r2SCAN+U predicts that tetragonal Mg30ZnFeO32 (P4/mmm, No. 123) has a calculated bandgap energy of 3.26 eV.
DFT-r2SCAN gives hexagonal Ba3Pt7Au8 (P-62m, No. 189) a ρ_calc of 14.93 g/cc, an E_hull (compound itself excluded from the hull) of 6 meV atom⁻¹, a cohesive energy of 4.60 eV atom⁻¹ and a DOS at the Fermi level of 0.38 per eV per atom.
r2SCAN+rVV10 gives tetragonal HfSe (I41md, No. 109) a net spin moment of 0.00 μB/atom.
DFT-r2SCAN predicts that orthorhombic Ni2PtB3 (Cmcm, No. 63) has a formation energy per atom of -0.07 eV atom⁻¹.
DFT-r2SCAN gives hexagonal Nb3Al2C2 (P63/mmc, No. 194) a net spin moment of 0.00 μB/atom.
DFT-r2SCAN predicts that orthorhombic TaPd2 (Immm, No. 71) has a ρ_calc of 14.03 g/cc, an E_hull (compound itself excluded from the hull) of -11 meV atom⁻¹, a cohesive energy of 5.84 eV atom⁻¹ and a DOS at the Fermi level of 0.57 per eV per atom.
DFT-r2SCAN predicts that SmAgTiO4 (P-421m) (remark: 4f moments left out) has a net spin moment of 0.00 μB/atom.
DFT-r2SCAN gives TaPd2Cu (P4/mmm) a shear elastic modulus of 70 GPa and an elastic modulus (E) of 188 GPa.
PBE0 predicts that orthorhombic MoGa2 (Fddd, No. 70) has a formation energy per atom of -0.12 eV atom⁻¹.
DFT (LDA) gives tetragonal Zr3Co4Si4 (I4/mmm, No. 139) a net spin moment of 0.00 μB/atom.
r2SCAN+U gives Sr7Cu16MgO24 (P1) a calculated bandgap energy of 1.41 eV.
DFT-HSE06 predicts that cubic Gd3Sb5O12 (I-43m, No. 217) has a calculated E_g (direct) of 4.27 eV.
DFT-r2SCAN gives rhombohedral ZrO2 (R-3, No. 148) a volume of 12.7 Å^3/atom. When ZrO2 (P21/c) is measured, the volume is 11.73 Å³/atom (298 K, diffraction).
DFT-r2SCAN gives RbInO2 (C2/c) a ρ_calc of 3.30 g/cc, an E_hull (compound itself excluded from the hull) of 193 meV atom⁻¹ and a cohesive energy of 3.74 eV atom⁻¹.
DFT-r2SCAN gives a (001) slab of tetragonal Sr2CaSc2O6 (I4/mmm, No. 139) a surface formation energy of 0.83 J m⁻².
DFT-r2SCAN gives Ca3N2 (C2/m) a bulk modulus of 60 GPa.
DFT-r2SCAN gives rhombohedral PbIn32Sn8S31 (R3, No. 146) a shear elastic modulus of 18 GPa and an elastic modulus (E) of 46 GPa.
r2SCAN+rVV10 gives BaLa2PdPt2 (Pnma) a shear elastic modulus of 17 GPa and an elastic modulus (E) of 48 GPa.
r2SCAN+rVV10 gives Y2C electride a shear elastic modulus of 31 GPa and an elastic modulus (E) of 80 GPa.
DFT-r2SCAN predicts that Ta4Re (I4/m) has a mean energy for a set of vacant lattice sites of 3.35 eV.
DFT-r2SCAN gives monoclinic TaMoN2 (C2/m, No. 12) a volume of 11.7 Å^3/atom.
HSE06+D3 predicts that tetragonal NaCu2SbS4 (I-4, No. 82) has a calculated E_g (direct) of 1.40 eV, a calculated E_g^SOC of 1.39 eV, a ρ_calc of 3.98 g/cc and an E_hull (compound itself excluded from the hull) of 78 meV atom⁻¹.
the study of doping limits (r2SCAN+rVV10, against HSE06's band edges) gives RbGaGe4Se10 (Pc) a p-type doping limit above the VBM of 0.58 eV.
DFT-r2SCAN gives a neutral N vacancy in rock salt ZrN (N-rich) an E_form of 3.63 eV.